crystal & symmetry & system & theory & remark & result & expt. \\
\hline
Cs2PdC2 & P-3m1, No. 164 & - & GGA-PBE & - & bulk modulus K 28 GPa & - \\
Au2MgInSn & P-6m2, No. 187 & - & GGA-PBEsol & - & crystallographic density Dx 9.829 g/cm^3; mean NN distance 2.756 Å; unit-cell parameter a 4.401 Å; cell parameter along the c axis 13.13 Å; mean distance d_avg of the 7 nearest atoms from the Mg site 2.901 Å & - \\
HfTa3Si4 & Pmm2, No. 25 & - & MACE-MPA-0 (machine-learned potential) & - & cell volume per atom 16.2 Å³/atom & - \\
YGa2 & P6/mmm & - & PET-OMat-S (machine-learned potential) & - & cell volume per atom 21.1 Å³/atom & volume = 21.05 Å³/atom (diffraction) \\
stannite copper iron tin sulfide & - & - & SevenNet-0 (machine-learned potential) & - & cell volume per atom 20.0 Å³/atom & volume = 19.91 Å³/atom (diffraction) \\
SnSiO4 & P-42_1m, No. 113 & - & SevenNet-0 (machine-learned potential) & - & heat of formation -2.05 eV/atom & - \\
HfTiTa2O8 & C222, No. 21 & - & r²SCAN & doubtful: it includes the strain energy of another functional's geometry & heat of formation -3.17 eV/atom & - \\
MnTe & P63/mmc & +2.4% biaxial strain in the (0001) plane & TPSS & - & magnetization M 0.00 μB/atom & - \\
Cu3In2AlO6 & C2/m & at 6 GPa & GGA-PBE & - & unit-cell parameter a 11.65 Å; lattice constant b 3.116 Å; cell parameter along the c axis 9.408 Å; crystallographic density Dx 6.075 g/cm^3; mean NN distance 1.901 Å; minimum first-shell distance around O 1.813 Å & - \\
WMoO6 & P4/mmm & at 6 GPa & r²SCAN & - & ΔV/V -2.314 % & - \\
ZrTi6PtSi8 & Pm, No. 6 & +0.75% strain applied along the [001] axis & GGA-PBEsol & - & cell volume per atom 14.9 Å³/atom & - \\
Co2PtNi2 & R3m, No. 160 & - & PET-OMat-S (machine-learned potential) & - & lowest zone-center optical phonon frequency (negative if imaginary) 66.62 cm-1 & - \\
c-boron nitride & - & - & GGA-PBEsol & - & electron effective mass m* 0.38 mₑ & - \\
Hg3Cd3STe5 & Pmmm, No. 47 & under 1.5 GPa pressure & SevenNet-l3i5 (machine-learned potential) & - & cell volume per atom 27.1 Å³/atom & - \\
tetragonal La2CoO4 & I4/mmm, No. 139 & +1% (110) biaxial strain & MACE-MPA-0 (machine-learned potential) & - & cell volume per atom 13.9 Å³/atom & unstrained La2CoO4 (Cmce): volume = 13.50 Å³/atom (diffraction) \\
Mn3FeSi4 & R3, No. 146 & sheared by +1.5% between the [0001] and [11-20] axes & SevenNet-l3i5 (machine-learned potential) & - & strain energy Es 0.576 meV/atom; σ_shear 1.076 GPa & - \\
SZO (SrZrO3) & Amm2, No. 38 & - & PBE0@PBE & - & calculated lowest direct band-gap energy E_dir 6.364 eV & - \\
LiCd3 & P6_3/mmc, No. 194 & - & PET-OMat-S (machine-learned potential) & - & heat of formation -0.19 eV/atom & - \\
TiZrSe2Te2 & - & sheet & DFT-LDA & - & density of states within about 0.2 eV of the Fermi energy 0.297 states/eV per atom & - \\
MgScGaC2 & P-4m2, No. 115 & - & r²SCAN & - & cell volume per atom 14.6 Å³/atom & - \\
C15 HfNi2 & Fd-3m, No. 227 & - & PET-OMat-S (machine-learned potential) & without LO-TO splitting & highest-frequency Γ mode without LO–TO splitting 346 cm-1 & - \\
Pt2Ni2GeSi3 & Pm, No. 6 & - & PET-OMat-S (machine-learned potential) & - & heat of formation -0.52 eV/atom & - \\
InSbTe3 & R3m & - & TPSS & doubtful: it includes the strain energy of another functional's geometry & heat of formation -0.18 eV/atom & - \\
Pb2BiTaO6 & P4/mmm & - & GGA-PBE & - & cell volume per atom 15.7 Å³/atom & - \\
CsCl-type ScAg & - & - & GGA-PBEsol & - & density of states within about 0.2 eV of the Fermi energy 0.826 states/eV per atom; Voigt–Reuss–Hill shear modulus 34.57 GPa; E_VRH 92.16 GPa; elastic tensor component C11 119.3 GPa; elastic tensor component C12 78.33 GPa; elastic tensor component C44 49.06 GPa & - \\
LiLaTa2O7 & I-4m2 & - & GGA-PBEsol & - & calculated lowest direct band-gap energy E_dir 2.415 eV & - \\
Ga2AlP2As & P3m1, No. 156 & - & GGA-PBE & without LO-TO splitting & highest-frequency Γ mode without LO–TO splitting 419 cm-1 & - \\
InGaO3 & Cm, No. 8 & - & SCAN & - & cell volume per atom 15.0 Å³/atom & InGaO3 (P63/mmc): volume = 11.42 Å³/atom (diffraction) \\
Fe3Ni2 & P4/mmm & +2.4% biaxial strain in the (001) plane, other dimensions held & PET-OMat-S (machine-learned potential) & - & strain energy Es 13.87 meV/atom; mean in-plane normal stress in the tension-positive convention 7.860 GPa & - \\
KNaNiF4 & Fmm2 & at 7.5 GPa & GGA-PBE & doubtful & calculated Eg 1.93 eV & - \\
cubic ZrO2 & Fm-3m & - & rigid-ion Morse (force field) & - & longitudinal wave velocity of the polycrystalline aggregate 9.151 km s⁻¹; polycrystalline transverse sound velocity 5.111 km s⁻¹; elastic-constant Debye temperature TD 761.5 K & ZrO2 (phase not stated): longitudinal speed of sound = 7020 m/s (ceramic, sample density 5.70 g/cm3), transverse speed of sound = 3.66 km/s (ceramic, sample density 5.70 g/cm3) \\
Ge3C & P3m1, No. 156 & +2.4% (10-10) biaxial strain & GGA-PBEsol & - & cell volume per atom 17.5 Å³/atom & - \\